DFT results

HfSiGe₂O₈ (C2/m), C2/m site ordering, fraction of unlike pairs = 67% | r2SCAN meta-GGA | mean atomic volume: 9.6 Å³/atom
PdCu (Pmmn) | DFT-LDA | mean atomic volume: 12.7 Å³/atom; vs lab value: PdCu (Pm-3m): volume = 13.34 Å³/atom (diffraction)